r²SCAN run on intermetallic AgAl (space group Cmcm, orthorhombic), lattice parameters set to AgSn values finished: electronic DOS in a window of about ±0.2 eV centered on the Fermi energy = 0.362 states/eV per atom, average v_F = 9.957 10⁵ m/s, polarization-averaged intraband plasma energy = 7.220 eV, ρ × λ (directional average) = 11.13 10⁻¹⁶ Ω m²
LAK run on intermetallic Pd2Al (space group Cmc2_1, orthorhombic) finished: electronic DOS in a window of about ±0.2 eV centered on the Fermi energy = 0.290 states/eV per atom
GGA-PBEsol run on Al5Zn (space group P-6m2) finished: electronic DOS in a window of about ±0.2 eV centered on the Fermi energy = 0.366 states/eV per atom, polarization-averaged intraband plasma energy = 10.37 eV, Drude plasma frequency for light polarized in the basal plane = 10.18 eV, intraband plasma frequency ω_p (E ∥ c) = 10.72 eV, ρ × λ (directional average) = 6.152 10⁻¹⁶ Ω m², resistivity–mean free path product in the basal plane = 6.243 10⁻¹⁶ Ω m²
r2SCAN+rVV10 run on Be2SnGeBi2As2 (space group C2, monoclinic) finished: electronic DOS in a window of about ±0.2 eV centered on the Fermi energy = 0.024 states/eV per atom
r2SCAN+rVV10 run on PdNb2Se6 (space group C2/m), on the lattice of PdNb2S6 finished: electronic DOS in a window of about ±0.2 eV centered on the Fermi energy = 0.189 states/eV per atom
SCAN+rVV10 run on AlTa2C MAX phase, (10-10)-plane biaxial strain: -2.4% finished: electronic DOS in a window of about ±0.2 eV centered on the Fermi energy = 0.293 states/eV per atom, energy difference ΔE with respect to the unstrained lattice = 21.17 meV/atom, mean in-plane stress σ_∥ (positive = tensile) = -10.28 GPa
optPBE-vdW run on HfCuAl (space group P4/nmm), on the lattice of HfCuSn finished: electronic DOS in a window of about ±0.2 eV centered on the Fermi energy = 0.767 states/eV per atom
HSE run on intermetallic Ru3Rh2Al5 (space group P2/m, monoclinic) finished: electronic DOS in a window of about ±0.2 eV centered on the Fermi energy = 0.258 states/eV per atom
vdW-DF-cx run on intermetallic Au3Al (space group P4/mmm, tetragonal) finished: electronic DOS in a window of about ±0.2 eV centered on the Fermi energy = 0.333 states/eV per atom
LAK run on intermetallic ScTaAl4 (space group F-43m, cubic) finished: electronic DOS in a window of about ±0.2 eV centered on the Fermi energy = 0.225 states/eV per atom
GGA-PBEsol run on AlHfZn4 (space group P6/mmm) finished: electronic DOS in a window of about ±0.2 eV centered on the Fermi energy = 0.266 states/eV per atom, polarization-averaged intraband plasma energy = 5.190 eV, Drude plasma frequency for light polarized in the basal plane = 4.539 eV, intraband plasma frequency ω_p (E ∥ c) = 6.293 eV, ρ × λ (directional average) = 14.29 10⁻¹⁶ Ω m², resistivity–mean free path product in the basal plane = 17.27 10⁻¹⁶ Ω m²
LDA run on intermetallic PtCu2Al2 (space group P3m1, trigonal) finished: electronic DOS in a window of about ±0.2 eV centered on the Fermi energy = 0.310 states/eV per atom
revTPSS run on ordered NbSe0.75S0.25 (space group P-6m2, hexagonal), under an applied pressure of 5 GPa (remark: doubtful: the average over energy may be far from the value at the Fermi level itself, and can even change the other way) finished: electronic DOS in a window of about ±0.2 eV centered on the Fermi energy = 0.514 states/eV per atom
GGA-PBEsol run on intermetallic TaNbIn (space group I4mm, tetragonal) finished: electronic DOS in a window of about ±0.2 eV centered on the Fermi energy = 0.751 states/eV per atom, average v_F = 3.635 10⁵ m/s, modulus of rigidity (Hill average) = 76.08 GPa, VRH Young's modulus = 195.5 GPa, C11 = 222.5 GPa, C12 = 155.0 GPa
r²SCAN run on Ti6In2O (titanium indium oxide) (space group P-3m1, trigonal) finished: electronic DOS in a window of about ±0.2 eV centered on the Fermi energy = 0.923 states/eV per atom
WC run on Al2ZnCuAu2Sc2 (space group P-4m2, tetragonal) finished: electronic DOS in a window of about ±0.2 eV centered on the Fermi energy = 0.241 states/eV per atom
GGA-PBEsol run on WFe3Si2 (tungsten iron silicide) (space group P4/mmm, tetragonal), uniaxial strain ε = -0.75% along [100] finished: electronic DOS in a window of about ±0.2 eV centered on the Fermi energy = 0.549 states/eV per atom, energy difference ΔE with respect to the unstrained lattice = 0.892 meV/atom, uniaxial tensile stress (negative in compression) = -3.281 GPa
r²SCAN run on SrReGe (strontium rhenium germanide) (space group P4/nmm, tetragonal) finished: electronic DOS in a window of about ±0.2 eV centered on the Fermi energy = 0.899 states/eV per atom
LDA run on rubidium silicide (space group P3m1, trigonal) finished: electronic DOS in a window of about ±0.2 eV centered on the Fermi energy = 0.402 states/eV per atom
GGA-PBEsol run on intermetallic Ba3In2Zn (space group P4/mmm, tetragonal) (remark: doubtful) finished: electronic DOS in a window of about ±0.2 eV centered on the Fermi energy = 0.825 states/eV per atom
r2SCAN+SOC run on La2RhSe (lanthanum rhodium selenide) (space group P4/mmm, tetragonal) finished: electronic DOS in a window of about ±0.2 eV centered on the Fermi energy = 0.745 states/eV per atom, average v_F = 4.218 10⁵ m/s
HSE run on In2Te (space group C2/m), -4.5% biaxial strain in the (001) plane, other dimensions held finished: electronic DOS in a window of about ±0.2 eV centered on the Fermi energy = 0.284 states/eV per atom
GGA-PBEsol run on lanthanum orthoferrite (space group Imma, orthorhombic) finished: electronic DOS in a window of about ±0.2 eV centered on the Fermi energy = 0.549 states/eV per atom, spin polarization ratio near the Fermi energy = -61.45 %, maximum local spin moment = 2.496 Bohr magnetons; vs experiment: LaFeO3 (Pnma): ordered moment = 4.4 μB (for Fe, 110 K, neutron powder diffraction)
LDA run on YScSi (yttrium scandium silicide) (space group P4/nmm, tetragonal) finished: electronic DOS in a window of about ±0.2 eV centered on the Fermi energy = 1.284 states/eV per atom
r2SCAN-L run on TiMoGe (titanium molybdenum germanide) (space group I4/mmm, tetragonal) finished: electronic DOS in a window of about ±0.2 eV centered on the Fermi energy = 0.664 states/eV per atom
MS-B86bl run on TaMo2N3 (tantalum molybdenum nitride) (space group R32, rhombohedral) finished: electronic DOS in a window of about ±0.2 eV centered on the Fermi energy = 0.505 states/eV per atom
HSE run on titanium mononitride (space group P-6m2, hexagonal) finished: electronic DOS in a window of about ±0.2 eV centered on the Fermi energy = 0.103 states/eV per atom, spin polarization ratio near the Fermi energy = -17.62 %, maximum local spin moment = 0.778 Bohr magnetons
vdW-DF-cx run on Zr3SiSe (space group Cmcm, orthorhombic), +2.4% (001) biaxial strain, out-of-plane dimension fixed finished: electronic DOS in a window of about ±0.2 eV centered on the Fermi energy = 0.677 states/eV per atom
vdW-DF-cx run on HfMg2GeSe6 (space group R3, rhombohedral) finished: electronic DOS in a window of about ±0.2 eV centered on the Fermi energy = 0.159 states/eV per atom
r²SCAN run on Ga2AlPSb2 (space group P3m1) finished: electronic DOS in a window of about ±0.2 eV centered on the Fermi energy = 0.027 states/eV per atom
r²SCAN run on In (space group I4/mmm) finished: electronic DOS in a window of about ±0.2 eV centered on the Fermi energy = 0.392 states/eV per atom, average v_F = 16.87 10⁵ m/s
rev-vdW-DF2 run on 2H-tantalum(IV) sulfide, uniaxial strain ε = +3% along [11-20] finished: electronic DOS in a window of about ±0.2 eV centered on the Fermi energy = 0.797 states/eV per atom, energy difference ΔE with respect to the unstrained lattice = 9.039 meV/atom, uniaxial tensile stress (negative in compression) = 4.882 GPa